## CaGaO6SrTa (I-4, no. 82), +3.6% equibiaxial strain in (001), other strain components zero
mBJ results
calculated band gap: 5.23 eV

## GeHfO6Sr2 (Fm-3m, no. 225), cell parameters taken from Sr2HfSnO6
HSE06@PBE results
calculated band gap: 4.99 eV

## C2SiTi (P3m1, no. 156), at a pressure of 3 GPa
GW (G0W0 from PBE) results
remark: doubtful: the step to a band edge, which was taken from another method's bands, may not hold here
calculated band gap: 1.65 eV

## CHf3N3Ti (I4mm, no. 107)
r2SCAN results
calculated band gap: 0.00 eV

## ordered Mg0.25Zn0.75O (P3m1, no. 156), (0001) plane strained biaxially by -2.4%
HSE06@PBE results
calculated band gap: 2.98 eV
measured: Mg0.25Zn0.75O (alloy, P63mc): band gap 3.83 eV (film, optical absorption)

## Sn4Se5S3 (Cm), +1% uniaxial strain along [100]
r2SCAN+D3(BJ) results
calculated band gap: 0.64 eV

## N3NbZr2 (P-3m1, no. 164)
PBEsol results
calculated band gap: 0.00 eV

## antifluorite sodium monoxide, under uniaxial strain of -1.2% in the [111] direction
GW (G0W0 from PBE) results
calculated band gap: 3.49 eV

## Sn3Y (Fm-3m, no. 225)
LDA results
calculated band gap: 0.00 eV

## HgPbS2 (R3m, no. 160)
PBE+D3(BJ) results
calculated band gap: 0.41 eV

## α-gallium(III) fluoride
HSE06@PBE results
calculated band gap: 6.86 eV
measured: band gap 9.8 eV

## Se4TaTi (P-6m2, no. 187)
r2SCAN results
calculated band gap: 0.00 eV

## HfWSi2O8 (C2/m)
HSEsol results
calculated band gap: 0.00 eV

## ordered WSe1.5S0.5, 2D sheet
PBE results
calculated band gap: 1.59 eV

## ordered HfSn0.5Si0.5O4 (I-4m2, no. 119), (001) plane strained biaxially by +1.5%
HSE06@PBE results
calculated band gap: 5.07 eV

## trigermanium tetranitride (Ge3N4) (Fd-3m, no. 227), cell parameters taken from Si3N4
HSE06@PBE results
calculated band gap: 4.08 eV